Simulation summary

According to PBE+D3(BJ), a sheet of ZrSSe (two layers, turned 180°, S over Zr) (remark: doubtful) has an ionisation energy of 5.78 eV.
According to DFT (PBEsol), RbNaH2O2 (Pm) (remark: doubtful) has a hole eff. mass (directional harmonic avg.) of 1.639 mₑ.
At the r2SCAN+rVV10 level, a sheet of SbGaSe$_{2}$S (two monolayers in the same orientation, selenium above selenium) (remark: doubtful) shows a CBM depth below vacuum of 4.80 eV.
At the rSCAN level, rhombohedral IrCo (R$\bar{3}$m, #166) ((1,1) superlattice) (remark: not the ground state) shows a net magnetization of 1.29 Bohr magnetons per atom.
According to SCAN, MgCdGe2As4 (I-4) (1 + 1 superlattice) has a volume per atom of 24.9 Å^3/atom.
Measurements on NaTaO3 (orthorhombic perovskite, Pnma) find a formation enthalpy of -1378 kJ/mol (powder, 298 K, oxide melt solution calorimetry with thermochemical cycle). According to SevenNet-0+D3(BJ) (machine-learned potential), orthorhombic sodium tantalate (Amm2, #38) (remark: doubtful) has a ΔH$_{f}$ of -2.71 eV/atom.
According to SCAN, trigonal ordered Mo$_{0.5}$W$_{0.5}$N (P$\bar{3}$m1, #164) ((1,1) superlattice) has a density of states within about 0.4 eV of the Fermi energy of 0.439 states/eV per atom.
At the PET-OMat-S (machine-learned potential) level, orthorhombic NiPtCoFe (Pmmm, #47) shows a θ$_{D}$ from elastic constants of 400.4 K.